With r²SCAN, we obtain for AlBN2 [P-4m2] a mean atomic volume of 8.1 Å³/atom.
Calculations on Sn2GeSi [P-4m2] with r²SCAN yield a mean atomic volume of 27.9 Å³/atom.
With r²SCAN, we obtain for B$_{2}$PSb [R3m] (at 4 gigapascals) a mean atomic volume of 14.4 Å³/atom.
Calculations on ScCuOS [P4/nmm] with GGA-PBEsol yield a mean atomic volume of 13.2 Å³/atom.
With r²SCAN, we obtain for Re$_{3}$N [P$\bar{6}$m2] a mean atomic volume of 12.2 Å³/atom.
With PET-OMAD-S (machine-learned potential), we obtain for TiRh$_{2}$Ge$_{2}$ [Fmmm] a mean atomic volume of 15.6 Å³/atom.
Calculations on BaZnO$_{2}$ [P3$_{1}$21] with AM05 yield a mean atomic volume of 16.6 Å³/atom. When it is measured, the volume is 17.00 Å³/atom (diffraction).
With PET-OMAD-S (machine-learned potential), we obtain for Sr$_{2}$AgHg [Amm2] a mean atomic volume of 31.4 Å³/atom.
With PET-MAD-S 1.6 (machine-learned potential), we obtain for K2GeBr4 [C2/m] (-0.5% biaxial strain in the (001) plane) a mean atomic volume of 31.6 Å³/atom.
Calculations on BeZn$_{2}$Te$_{3}$ [P3m1] (at 1.5 gigapascals) with PET-MAD-S 1.6+D3(BJ) (machine-learned potential) yield a mean atomic volume of 25.4 Å³/atom.
Calculations on rock-salt HfN [Fm-3m] (-0.8% uniaxial strain along [111]) with vdW-DF3-opt1 yield a mean atomic volume of 11.4 Å³/atom. Measurements on unstrained HfN (Fm-3m) find a volume of 11.53 Å³/atom (diffraction).
With r²SCAN, we obtain for SnCdS$_{2}$ [P3m1] a mean atomic volume of 25.9 Å³/atom.
With SevenNet-0 (machine-learned potential), we obtain for FePb$_{2}$ [P4$_{2}$/mnm] (remark: not the ground state) a mean atomic volume of 24.0 Å³/atom.
Calculations on CuAl2-type FeGe$_{2}$ (at 9 gigapascals) with r²SCAN yield a mean atomic volume of 13.4 Å³/atom.
Calculations on Au$_{2}$Pd$_{2}$SnSb [R3m] with PET-OMAD-S (machine-learned potential) yield a mean atomic volume of 20.4 Å³/atom.
With r2SCAN+D3(BJ), we obtain for MgVBr$_{4}$ [P2/m] a mean atomic volume of 26.0 Å³/atom.